Crystal & Symmetry & Case & Theory & Remark & Result & lab value \\
\hline
Cs6NiCdO2 & P-6m2, No. 187 & - & PBEsol & - & net magnetization 0.1 Bohr magnetons per atom & - \\
Lu2InGaO6 & P-3m1, No. 164 & - & WC & - & electron effective mass m* 0.22 mₑ & - \\
VF3 & R-3c, No. 167 & - & WC & - & highest spin moment of any atom 1.858 μ_B & - \\
tetragonal rutile SnO2 & - & -3% [001] uniaxial strain & rigid-ion Morse (force field) & without LO-TO splitting & highest-frequency Γ mode without LO–TO splitting 865 cm-1 & unstrained SnO2 (rutile (cassiterite), P42/mnm): highest zone-centre phonon 773 cm⁻¹ (Raman) \\
MoW3S2Se6 & - & sheet & PBEsol & - & electron effective mass m* 0.50 mₑ & - \\
RbTi2PCl6 & P4/mmm, No. 123 & - & PET-OMat-S (machine-learned potential) & without LO-TO splitting & highest-frequency Γ mode without LO–TO splitting 252 cm-1 & - \\
In6AlP7 & I-4m2, No. 119 & - & LDA & - & lattice parameter along the a axis 4.086 Å; unit-cell parameter c 40.35 Å; volumetric mass density 4.597 g cm⁻³; average nearest-neighbor distance ⟨d_NN⟩ 2.491 Å & - \\
V6SnGe & P-6m2 & - & rSCAN & - & near-Fermi-level density of states (DOS, window half-width ≈ 0.2 eV) 1.090 states/eV per atom & - \\
SnPbCd2Zn4Te8 & Pm, No. 6 & under biaxial strain of -2.4% in the (010) plane & r²SCAN & - & lattice parameter along the a axis 8.645 Å; b-axis length 4.531 Å; unit-cell parameter c 13.12 Å; volumetric mass density 5.988 g cm⁻³; average nearest-neighbor distance ⟨d_NN⟩ 2.700 Å; min. Te–1NN distance 2.619 Å & - \\
BaPbSn2O6 & Pmm2 & +1% biaxial strain in the (100) plane & SevenNet-0 (machine-learned potential) & - & atomic volume 15 Å3/atom & - \\
La2ScAlO6 & P4/mmm, No. 123 & pressure: 1.5 GPa & r²SCAN & - & directional harmonic mean hole mass ⟨1/m_h*⟩⁻¹ 0.754 mₑ & - \\
Cu2In2S3Se & C2, No. 5 & same cell size and shape as Cu2Ga2S3Se & PBE & - & calculated minimum direct band gap 0.303 eV & CuInS1.5Se0.5 (alloy, I-42d): band gap 1.3 eV (film, spray pyrolysis) \\
RuCoPdSi6 & Imm2 & - & LAK & doubtful: it includes the strain energy of another functional's geometry & heat of formation -0.2 eV per atom & - \\
Ca3AsPO8 & R3m, No. 160 & - & LAK & doubtful: it includes the strain energy of another functional's geometry & heat of formation -2.8 eV per atom & - \\
hexagonal diamond Si & P63/mmc, No. 194 & under biaxial strain of +1.5% in the (0001) plane & MACE-MPA-0 (machine-learned potential) & without LO-TO splitting & highest-frequency Γ mode without LO–TO splitting 407 cm-1 & unstrained Si (4-layer polytype, P63/mmc): highest zone-centre phonon 516 cm⁻¹ (powder, Raman at room temperature) \\
Cs2NaAlCl6 & Fm-3m, No. 225 & under biaxial strain of -3% in the (001) plane & GLLB-SC & - & electron effective mass m* 0.52 mₑ & - \\
HfSSe & P3m1, No. 156 & - & PET-OMAD-S+D3(BJ) (machine-learned potential) & - & lowest Γ-point phonon frequency excluding acoustic modes (imaginary reported as negative) 113.0 cm-1 & - \\
NaZn2 & P6/mmm, No. 191 & - & PBEsol & - & bulk modulus B_0 38 GPa & - \\
Mg3P2 & Pn-3m, No. 224 & under biaxial strain of +1.5% in the (111) plane & HSE06@PBE & - & calculated electronic band gap 1.7 eV & unstrained Mg3P2 (Ia-3): band gap 1.6 eV (approximate value) \\
Ba3CoPtO6 & C2/c & - & PBE+U & - & highest spin moment of any atom 2.690 μ_B & - \\
CuSn3O4 & P4mm, No. 99 & under biaxial strain of +3% in the (001) plane & rev-vdW-DF2 & - & lattice parameter along the a axis 3.960 Å; unit-cell parameter c 8.751 Å; volumetric mass density 5.853 g cm⁻³; average nearest-neighbor distance ⟨d_NN⟩ 2.170 Å; min. O–1NN distance 2.001 Å; distance from oxygen to the furthest atom in its first coordination sphere 2.291 Å & - \\
Ag2Cu2OS & Cmm2 & -2% uniaxial strain along [100] & PBE & - & electron effective mass m* 0.61 mₑ & - \\
α-Hg2MoO4 & - & +0.8% [001] uniaxial strain & r2SCAN+rVV10 & - & directional harmonic mean hole mass ⟨1/m_h*⟩⁻¹ 0.562 mₑ; strain energy 0.168 meV per atom; uniaxial stress (+ tensile, − compressive) 0.522 GPa & - \\
YTlSSe & R3m, No. 160 & - & PBE & - & electron effective mass m* 1.40 mₑ & - \\
Ru2NbVN4 & Cm, No. 8 & under biaxial strain of +1.2% in the (001) plane & PBE & - & lattice parameter along the a axis 5.825 Å; b-axis length 5.615 Å; unit-cell parameter c 5.662 Å; volumetric mass density 8.221 g cm⁻³; average nearest-neighbor distance ⟨d_NN⟩ 2.061 Å; min. Ru–1NN distance 2.029 Å & - \\
CdHg2Te3 & Imm2 & - & Stillinger-Weber (force field) & - & atomic volume 34 Å3/atom & - \\
InGaNAs & R3m, No. 160 & - & PET-OMat-S (machine-learned potential) & without LO-TO splitting & highest-frequency Γ mode without LO–TO splitting 569 cm-1 & - \\
ZnHgSeTe & Pmm2, No. 25 & under biaxial strain of +4.5% in the (001) plane & LDA & - & strain energy 17.88 meV per atom; average in-plane normal stress (+ tensile, − compressive) 2.233 GPa & - \\
ZrPtS4 & P2/m & +2.4% uniaxial strain along [010] & MACE-MPA-0+D3(BJ) (machine-learned potential) & - & atomic volume 20 Å3/atom & - \\
tetragonal PbTiO3 & P4mm & +3% biaxial strain in the (001) plane & PBEsol & doubtful & unit-cell parameter c 3.972 Å; volumetric mass density 7.953 g cm⁻³; ε_⊥ (normal to the (001) plane) -5.222 % & unstrained PbTiO3 (P4mm): density 7.9 g/cm³ (single crystal); unstrained PbTiO3 (tetragonal, P4mm): a = 3.904, c = 4.151 Å \\
Sr2ZrSnO6 & P4/mmm, No. 123 & - & PBEsol & - & atomic volume 14 Å3/atom & - \\
WMo3N4 & P3m1 & -1.6% biaxial strain in the (0001) plane & LDA & - & ε_⊥ (normal to the (0001) plane) 0.950 % & - \\